DFT results

When Mg3CdHg2Te6 [Pm] is calculated with GGA-PBE, the mean distance from the Hg site to its 4 nearest neighbours is 2.869 Å.

When Sn₆PbSi₃ [Cm, monoclinic] (-3% [100] uniaxial strain) is calculated with GGA-PBEsol, the volume is 30 Å³/atom.

When Sn₂SiGeO₈ [Pmmm, orthorhombic] (-1% (001) biaxial strain) is calculated with PET-OMat-S+D3(BJ) (machine-learned potential), the volume is 10 Å³/atom.

We ran PET-OMat-S (machine-learned potential) on Cu₂MnGaTe₄ [I4̄, tetragonal] (-1.6% (001) biaxial strain) and found that its volume is 28 Å³/atom.

We ran PBE+D3(BJ) on AuSbAsCl [P3m1, trigonal] (2 GPa) and found that its volume is 22 Å³/atom.

When MnFePtCo9 [P3m1] (+1% biaxial strain in the (0001) plane) is calculated with GGA-PBE, the density of states within about 0.4 eV of the Fermi level is 1.270 states/eV per atom, the spin polarisation near the Fermi level is -50.78 %, the largest spin moment on one atom is 3.072 μB, the energy relative to the unstrained cell is 2.653 meV/atom and the mean in-plane stress, positive in tension is 3.684 GPa.

We ran r²SCAN on Ru5Ir3Ag2 [Cmmm] (remark: doubtful: it includes the strain energy of another functional's geometry) and found that its formation energy is 0.4 eV/atom.

We ran PET-OMat-S (machine-learned potential) on InGa₄N₅ [R3m, rhombohedral] (-1.5% (0001) biaxial strain) and found that its volume is 12 Å³/atom.

When Zr₂NbN₃ [I4/mmm, tetragonal] is calculated with GGA-PBEsol, the density of states within about 0.2 eV of the Fermi level is 0.403 states/eV per atom.

We ran PET-MAD-S 1.6+D3(BJ) (machine-learned potential) on Rb₅PF₂ [P4/mmm, tetragonal] and found that its volume is 34 Å³/atom.

When LaLuSe₃ [P2₁/m, monoclinic] is calculated with r²SCAN, the hole mass (harmonic mean over directions) is 0.680 m_e.

When HfZr₃O₈ [P4̄2m, tetragonal] is calculated with DFT-LDA (remark: doubtful: it includes the strain energy of another functional's geometry), the formation energy is -3.9 eV/atom.

When hafnium pentatelluride (HfTe₅) [Cmcm, orthorhombic] (+1% (010) biaxial strain) is calculated with PBE+D3(BJ), the lattice constant a is 3.995 Å, the lattice constant b is 14.21 Å, the lattice constant c is 13.62 Å, the density is 7.010 g/cm³, the mean distance to the nearest neighbour is 2.892 Å and the shortest distance from Te to its first shell of neighbours is 2.790 Å. Experiment gives HfTe5 (Cmcm) a = 3.971, b = 14.499, c = 13.729 Å (295 K, powder diffraction, on the paper's own axes). Experiment gives unstrained HfTe5 (Cmcm) a density of 6.858 g/cm³ (X-ray lattice constants).

When Ga2AlAs3 [Imm2] is calculated with GGA-PBEsol (remark: doubtful), the mean electronic relative permittivity is 12.51 and the long-wavelength refractive index (mean over directions) is 3.538.

When SiGe [P6̄m2, hexagonal] (0.5 GPa) is calculated with Tersoff (force field), the volume is 21 Å³/atom.

We ran GGA-PBEsol on CsLuC₂O₆ [C2/c, monoclinic] and found that its electron effective mass is 1.04 m_e.

We ran AM05 on Ti₃Mn₃InSb [Amm2, orthorhombic] (remark: doubtful) and found that its magnetic moment is 0.6 μB/atom.

We ran GGA-PBEsol on Pb₃Ge₅ [P3m1, trigonal] and found that its formation energy is 0.3 eV/atom.

When L1₂-ordered Pt₃Ag (+1% (110) biaxial strain) is calculated with GGA-PBEsol, the density of states within about 0.2 eV of the Fermi level is 0.891 states/eV per atom, the energy relative to the unstrained cell is 3.406 meV/atom and the mean in-plane stress, positive in tension is 3.545 GPa.

When PdNi₇Ge₇Si [Pm, monoclinic] is calculated with MS2, the density of states within about 0.4 eV of the Fermi level is 0.325 states/eV per atom.

We ran GGA-PBEsol on CuFeBr4 [Cmmm] (remark: doubtful) and found that its largest spin moment on one atom is 3.550 μB.

When chromium(II) bromide (CrBr₂) [P3̄m1, trigonal] is calculated with DFT-LDA, the density of states at the Fermi level is 1.420 states/eV per atom, the mean Fermi velocity is 1.474 10⁵ m/s, the spin polarisation near the Fermi level is 100 % and the largest spin moment on one atom is 3.526 μB.

When In₂GaAlSb₄ [P4̄2m, tetragonal] is calculated with AM05, the formation energy is -0.1 eV/atom.

We ran r²SCAN+D3(BJ) on Mo₄S₄SeTe₃ [Pm, monoclinic] (+0.5% (001) biaxial strain) (remark: doubtful) and found that its electron effective mass is 0.73 m_e.

When PtNi₃ [Cmmm, orthorhombic] is calculated with SCAN, the density of states within about 0.2 eV of the Fermi level is 0.870 states/eV per atom, the mean Fermi velocity is 3.168 10⁵ m/s, the spin polarisation near the Fermi level is -62.58 % and the largest spin moment on one atom is 0.947 μB.

When cubic boron arsenide [F4̄3m, cubic] is calculated with GGA-PBE, the lattice constant a is 4.820 Å, the density is 5.087 g/cm³ and the mean distance to the nearest neighbour is 2.087 Å. When it is measured, a = 4.777 Å (cubic, 298 K) and the density is 5.22 g/cm³ (zincblende, 300 K).

We ran PET-OMAD-S (machine-learned potential) on cubic SrTiO3 [Pm-3m] (+1% biaxial strain in the (001) plane) and found that its volume is 12 Å³/atom. Experiment gives unstrained SrTiO3 (Pm-3m) a volume of 11.85 Å³/atom (diffraction).

When α-berlinite (aluminum phosphate) is calculated with HSE06@PBE, the calculated band gap is 7.4 eV. Measurements on AlPO4 (phase not stated) find an optical gap of 8.1 eV.

We ran GGA-PBE on α-manganese sulfate (+0.75% (100) biaxial strain) and found that its volume is 13 Å³/atom. Experimentally, unstrained MnSO4 (Cmcm) has a volume of 12.09 Å³/atom (diffraction).

We ran AM05 on GeSn2N4 [P21/m] (+1% uniaxial strain along [001]) (remark: doubtful: the gap is so narrow that the bands may be inverted) and found that its electron effective mass is 0.11 m_e.

When YScFe₄ [F4̄3m, cubic] (-1.5% (001) biaxial strain) is calculated with r²SCAN, the magnetic moment is 1.1 μB/atom.

We ran revPBE on CaMg₄Ta [P6̄m2, hexagonal] and found that its calculated band gap is 0.0 eV.